DFT results

PET-OMAD-S (machine-learned potential) gives trigonal B3NPAs (space group P3m1) a mean atomic volume of 10.4 Å^3/atom.

GGA-PBEsol predicts that wurtzite aluminum arsenide (under biaxial strain of +3% in the (0001) plane) has a mean atomic volume of 24.0 Å^3/atom. In the lab, unstrained AlAs (F-43m) shows a volume of 22.67 Å³/atom (diffraction).